crystal  symmetry  case  theory  cell volume per atom [Å³ per atom]  experiment
C₂₀H₂₀F₆O₄PS₁₂  P-1, no. 2  at 1.5 GPa  HSE06+D3(BJ)  10.7  C20H20F6O4PS12 (P-1) at ambient pressure: volume = 12.20 Å³/atom (293 K, diffraction)
ZnCuIrMg  Pmmm, no. 47  -  PBEsol  13.6  -
Ge₄SiC  P3m1, no. 156  at 5 GPa  GFN1-xTB (tight binding)  18.6  -
V5Tl  Cmmm  -  r²SCAN+SOC  14.6  -
cubic GaMn₃  Fm-3m, no. 225  -  LDA  11.1  -
ZrK₂I₄Br₂  I4/m, no. 87  -  TM  38.0  -
alpha-PbO  P4/nmm  -2% uniaxial strain along [100]  r²SCAN+rVV10  19.8  unstrained PbO (P4/nmm): volume = 19.88 Å³/atom (300 K, diffraction)
Sc2TiN3  Cmcm  -  PBEsol  10.4  -
V₂Mg₂O₇  P-1, no. 2  under uniaxial strain of +1% in the [010] direction  PBEsol  12.1  unstrained V2Mg2O7 (P-1): volume = 12.13 Å³/atom (diffraction)
VMo₃S₇Te  Pm, no. 6  -  r²SCAN+D3(BJ)  18.5  -
La2NiAs  Pnma  -  SevenNet-0 (machine-learned potential)  25.1  -
Pd₅Co  R32, no. 155  at 6 GPa  PBEsol  13.7  -